According to GGA-PBEsol, HfTiB2 (P4/mmm) (remark: without LO-TO splitting) has a top optical phonon of 633 cm-1.

According to GGA-PBEsol, stannite Cu2ZnGeS4 (I-42m, No. 121) (remark: without LO-TO splitting) has a top optical phonon of 367 cm-1.

At the MACE-MPA-0 (machine-learned potential) level, VAlNAs (P3m1) (remark: doubtful: it relaxed to a cell whose proportions differ from the given one's by over 8%; without LO-TO splitting) shows a top optical phonon of 620 cm-1.

At the GGA-PBEsol level, InGa3P4 (P-4m2, No. 115) (remark: without LO-TO splitting) shows a top optical phonon of 368 cm-1.

According to PET-OMAD-S (machine-learned potential), MoP (P-6m2) (-1.5% uniaxial strain along [11-20]) (remark: without LO-TO splitting) has a top optical phonon of 403 cm-1. Experimentally, unstrained MoP (P-6m2) has a highest zone-centre phonon of 409 cm⁻¹ (single crystal, Raman at room temperature).

At the GGA-PBEsol level, VSi3 (I4/mmm, No. 139) (remark: without LO-TO splitting) shows a top optical phonon of 342 cm-1.

According to GGA-PBEsol, NbRuRhAl (P4mm, No. 99) (remark: without LO-TO splitting) has a top optical phonon of 349 cm-1.

At the GGA-PBEsol level, cubic CdF2 (+2.4% biaxial strain in the (001) plane) (remark: without LO-TO splitting) shows a top optical phonon of 320 cm-1. In the lab, unstrained CdF2 (Fm-3m) shows a highest zone-centre phonon of 315 cm⁻¹ (300 K, Raman scattering).

At the GGA-PBEsol level, rhombohedral LaAlO3 (R-3c) (at 3 GPa) (remark: without LO-TO splitting) shows a top optical phonon of 773 cm-1.

According to GGA-PBEsol, LaPb3 (Pm-3m, No. 221) (at 2 GPa) (remark: without LO-TO splitting) has a top optical phonon of 127 cm-1.

According to GGA-PBEsol, rocksalt BaS (+0.75% biaxial strain in the (111) plane) (remark: without LO-TO splitting) has a top optical phonon of 145 cm-1. Experiment gives unstrained BaS (Fm-3m) a highest zone-centre phonon of 150 cm⁻¹ (infrared reflection TO mode).

According to EAM (force field), Ag2CuAl (I-4m2) (remark: without LO-TO splitting) has a top optical phonon of 249 cm-1.

At the GGA-PBEsol level, ScAg2 (I4/mmm, No. 139) (remark: without LO-TO splitting) shows a top optical phonon of 220 cm-1.

According to GGA-PBEsol, HfTiC2 (P4/nmm, No. 129) (remark: without LO-TO splitting) has a top optical phonon of 690 cm-1.

At the r²SCAN level, B1 ScAs (+2.4% biaxial strain in the (001) plane, other dimensions held) (remark: without LO-TO splitting) shows a top optical phonon of 233 cm-1.

According to r²SCAN, Ti2NbC2N (I4mm, No. 107) (remark: without LO-TO splitting) has a top optical phonon of 656 cm-1.

At the GGA-PBEsol level, Na2HgI4 (P-42m, No. 111) (remark: without LO-TO splitting) shows a top optical phonon of 165 cm-1.

At the GGA-PBEsol level, LiPbF3 (Pm-3m) (remark: without LO-TO splitting) shows a top optical phonon of 461 cm-1.

According to GGA-PBEsol, cubic antiperovskite K3IO (remark: without LO-TO splitting) has a top optical phonon of 215 cm-1.

At the GGA-PBEsol level, InAuCuSn (P3m1, No. 156) (remark: without LO-TO splitting) shows a top optical phonon of 208 cm-1.

According to GGA-PBEsol, AlB2-type HfB2 (at 5 GPa) (remark: without LO-TO splitting) has a top optical phonon of 839 cm-1.

At the GGA-PBEsol level, AgZn2 (I4/mcm) (remark: without LO-TO splitting) shows a top optical phonon of 244 cm-1.

According to PET-OMAD-S (machine-learned potential), 3R-CuAlO2 (+0.5% biaxial strain in the (0001) plane) (remark: without LO-TO splitting) has a top optical phonon of 743 cm-1. Experiment gives unstrained CuAlO2 (delafossite, R-3m) a highest zone-centre phonon of 767 cm⁻¹ (powder, Raman spectroscopy).

At the GGA-PBEsol level, α-GeTe (R3m, No. 160) (+3% biaxial strain in the (11-20) plane) (remark: without LO-TO splitting) shows a top optical phonon of 134 cm-1. In the lab, unstrained GeTe (rhombohedral, R3m) shows a highest zone-centre phonon of 122 cm⁻¹ (A1 mode, Raman).

At the Stillinger-Weber (force field) level, CdZnS2 (P-4m2, No. 115) (+2.4% biaxial strain in the (001) plane, other dimensions held) (remark: without LO-TO splitting) shows a top optical phonon of 424 cm-1.

At the GGA-PBEsol level, rocksalt ZrC (at 8 GPa) (remark: without LO-TO splitting) shows a top optical phonon of 470 cm-1. When ZrC (Fm-3m) at ambient pressure is measured, the zone-centre TO phonon is 13 THz (zone-centre optical mode, TO and LO not distinguished).

According to PET-OMAD-S (machine-learned potential), antiperovskite Sc3InB (Pm-3m) (remark: without LO-TO splitting) has a top optical phonon of 436 cm-1.

According to PET-OMAD-S (machine-learned potential), WSi (P-6m2, No. 187) (remark: without LO-TO splitting) has a top optical phonon of 436 cm-1.

At the PET-MAD-S 1.6 (machine-learned potential) level, InAg2Sb (P-6m2) (remark: without LO-TO splitting) shows a top optical phonon of 185 cm-1.

At the EAM (force field) level, hcp Ag (remark: without LO-TO splitting) shows a top optical phonon of 172 cm-1.

According to LDA, RhCuAl (F-43m) (remark: without LO-TO splitting) has a top optical phonon of 292 cm-1.

At the PET-MAD-S 1.6 (machine-learned potential) level, D022 TiAl3 (I4/mmm, No. 139) (-0.8% uniaxial strain along [001]) (remark: without LO-TO splitting) shows a top optical phonon of 345 cm-1.